Simulation summary

Compound	Space group	System	experiment	Theory	Remark	Maximum zone-center phonon frequency (no LO-TO splitting) [cm-1]
RuAl	P-6m2	-	-	PET-OMat-S (machine-learned potential)	without LO-TO splitting	379
B2 TiRu	Pm-3m	+2.4% uniaxial strain along [110], other dimensions held	-	PET-OMat-S (machine-learned potential)	without LO-TO splitting	206
NiInSn	Amm2	-	-	PET-OMat-S (machine-learned potential)	without LO-TO splitting	157
rock-salt BaSe	Fm-3m	-	highest zone-centre phonon = 100 cm⁻¹ (infrared reflection TO mode)	LDA	without LO-TO splitting	112
Pb2HfTiO6	I4/m	-	-	MACE-MPA-0 (machine-learned potential)	without LO-TO splitting	763
LaVN$_{2}$	P4/mmm, No. 123	-	-	PET-OMat-S (machine-learned potential)	not the ground state; without LO-TO splitting	533
Fe$_{5}$Co$_{3}$Mn$_{2}$	P4/mmm, No. 123	-	-	PET-OMat-S (machine-learned potential)	without LO-TO splitting	282
Hf5CB4	R-3m	-	-	MACE-MPA-0 (machine-learned potential)	without LO-TO splitting	504